First-principles data

When NaYAsBr [R3m] (at 8 GPa) is calculated with GW (G₀W₀@PBE), the calculated direct band gap is 2.598 eV.
As measured, MoZnBa2O6 (Fm-3m) has a highest zone-centre phonon of 785 cm⁻¹ (powder, Raman). When MoZnBa$_{2}$O$_{6}$ [Fm$\bar{3}$m] is calculated with DFT (r2SCAN) (remark: without LO-TO splitting), the highest-frequency Γ mode without LO–TO splitting is 780 cm⁻¹.
We ran DFT (PBE) on Li2InN [Cmcm] and found that its volumetric mass density is 4.347 g cm⁻³, its mean nearest-neighbor separation is 2.123 Å, its lattice parameter a is 3.661 Å, its b is 16.55 Å, its c-axis lattice parameter is 3.598 Å and its d$_{avg}$ (Li site to first-shell neighbours) is 2.150 Å.
Measurements on RuSi (P213) find a = 4.73 Å (FeSi type (B20)) and a density of 8.3 g/cm³ (cubic, T^4). When B20 ruthenium monosilicide is calculated with DFT (PBEsol), the lattice parameter a is 4.691 Å, the volumetric mass density is 8.311 g cm⁻³, the mean nearest-neighbor separation is 2.382 Å, the minimum first-shell distance around Ru is 2.382 Å and the distance from Ru to its farthest first-shell neighbor is 2.874 Å.
We ran DFT (r2SCAN) on Ga$_{3}$PAsSb [P3m1] (constrained to the In$_{3}$PAsSb lattice) (remark: without LO-TO splitting) and found that its highest-frequency Γ mode without LO–TO splitting is 274 cm⁻¹.
When TiSiC$_{2}$ [P3m1] is calculated with DFT (r2SCAN), the ΔH$_{f}$ is -0.29 eV per atom.
We ran DFT (PBE) on Si3C2Sn [I-4m2] (at 5 GPa) and found that its lattice parameter a is 3.018 Å, its c-axis lattice parameter is 19.55 Å, its volumetric mass density is 4.235 g cm⁻³, its mean nearest-neighbor separation is 2.060 Å, its minimum first-shell distance around Si is 1.865 Å and its distance from Si to its farthest first-shell neighbor is 1.873 Å.
We ran DFT (PBEsol) on Ru$_{2}$Si [Pnma] (constrained to the Ni$_{2}$Si lattice) and found that its mean density of states in a window of roughly ±0.4 eV centred on E$_{F}$ is 0.586 states/eV per atom.
When ordered YSc$_{0.5}$Al$_{0.5}$N$_{2}$ [P2/m] (pressurized to 6 GPa) is calculated with DFT (PBEsol) (remark: doubtful: the gap is so narrow that the bands may be crossed or inverted), the calculated E$_{gap}$ is 0.07 eV.
In experiments on PbTiO3 (Pm-3m), a = 3.961 Å (cubic perovskite). In experiments on PbTiO3 (macedonite, tetragonal perovskite, P4mm), the density is 7.82 g/cm³. When cubic PTO is calculated with DFT (PBE), the volumetric mass density is 8.050 g cm⁻³, the mean nearest-neighbor separation is 2.149 Å, the lattice parameter a is 3.969 Å and the mean Pb-site bond distance (CN = 12) is 2.806 Å.
Experimentally, unstrained NiWO4 (P2/c) has a volume of 10.65 Å³/atom (diffraction). When NiWO4 [P2/c] (+1% uniaxial strain along [100]) is calculated with DFT (r2SCAN) (remark: not the ground state), the mean atomic volume is 10.6 A^3/atom.
We ran DFT (PBEsol) on TiSnPb$_{2}$O$_{6}$ [P4mm] and found that its calculated direct band gap is 2.223 eV.
When V$_{3}$NbTa$_{4}$C$_{4}$ [Pm] is calculated with DFT (r2SCAN), the mean density of states in a window of roughly ±0.4 eV centred on E$_{F}$ is 0.391 states/eV per atom.
In experiments on LaS (Fm-3m), the bulk modulus is 89 GPa. We ran DFT (r2SCAN) on rock-salt lanthanum monosulfide and found that its K$_{0}$ is 84 GPa.
When ordered Mg$_{0.75}$Cd$_{0.25}$F$_{2}$ [C2/m] is calculated with hybrid DFT (HSE06), the calculated E$_{gap}$ is 7.55 eV.
When SiGe5N8 [Pm] (+0.75% uniaxial strain along [001]) is calculated with DFT (r2SCAN) (remark: doubtful), the hole effective mass (harmonic mean over directions) is 5.582 m_e.
When unstrained Pd3Fe (Pm-3m) is measured, the saturation moment per atom is 1.09 μB (experimental moment per formula unit). When L12 Pd$_{3}$Fe (ε$_{biax}$ = +2.4% in the (110) plane) is calculated with DFT (PBEsol), the magnetization M is 1.08 μB/atom.
When PtMnSb [P4$_{2}$/mmc] is calculated with DFT-LDA (remark: doubtful), the mean density of states in a window of roughly ±0.4 eV centred on E$_{F}$ is 0.519 states/eV per atom.
We ran DFT (r2SCAN) on VW2MoSi8 [P2/m] and found that its ΔH$_{f}$ is -0.37 eV per atom.
We ran RPBE on MnBi [P63/mmc] (spins alternating (0001) planes) (remark: doubtful: it includes the strain energy of another functional's geometry) and found that its energy difference ΔE with respect to the ferromagnetically initialised state is 151.8 meV per Mn atom.
When a freestanding sheet of ordered BiSbSe$_{0.5}$Te$_{2.5}$ is calculated with hybrid DFT (HSE06) (remark: doubtful), the VBM depth below vacuum is 5.35 eV.
When ordered Mg$_{0.5}$Zn$_{0.5}$GeO$_{3}$ [R3] (-1.2% axial strain in the [11$\bar{2}$0] direction) is calculated with rigid-ion Morse (force field), the E(ε) − E(0) is 1.327 meV/atom and the axial stress under uniaxial loading (tensile positive) is -3.634 GPa.
We ran DFT-LDA on wurtzite indium(III) arsenide [P6$_{3}$mc] (+1% (11$\bar{2}$0) biaxial strain, out-of-plane dimension fixed) and found that its min. optical phonon freq. at Γ (imag. as negative) is 40.67 cm⁻¹.
When ordered Hf$_{0.5}$Zr$_{0.5}$NiSi$_{2}$ [Pm] is calculated with DFT (PBEsol), the ΔH$_{f}$ is -0.69 eV per atom.
We ran rVV10 on Y2Ge2Te5 [P-3m1] (remark: without LO-TO splitting) and found that its highest-frequency Γ mode without LO–TO splitting is 181 cm⁻¹.
When ordered Ga$_{0.6}$Al$_{0.4}$N [I$\bar{4}$m2] (+1.5% axial strain in the [001] direction) is calculated with DFT (PBE), the CBM effective mass is 0.21 m_e.
When tetragonal barium peroxide (+1% axial strain in the [100] direction) is calculated with DFT (PBEsol), the hole effective mass (harmonic mean over directions) is 2.647 m_e, the E(ε) − E(0) is 0.416 meV/atom and the axial stress under uniaxial loading (tensile positive) is 0.988 GPa.
We ran r²SCAN+rVV10 on ZrSnGe$_{2}$Se$_{8}$ [Pmm2] (pressurized to 8 GPa) and found that its mean density of states in a window of roughly ±0.4 eV centred on E$_{F}$ is 0.366 states/eV per atom.
When In$_{2}$BiLaO$_{6}$ [R32] is calculated with DFT (PBE), the calculated direct band gap is 2.078 eV.
When AuPd [R$\bar{3}$m] (ε$_{biax}$ = -0.5% in the (0001) plane) is calculated with DFT (PBEsol) (remark: without LO-TO splitting), the highest-frequency Γ mode without LO–TO splitting is 199 cm⁻¹.
We ran DFT (r2SCAN) on SrCaO2 [R-3m] and found that its mean atomic volume is 15.4 A^3/atom.
When Ti$_{2}$YKO$_{6}$ [P4/mmm] is calculated with TPSS, the hole effective mass (harmonic mean over directions) is 1.381 m_e.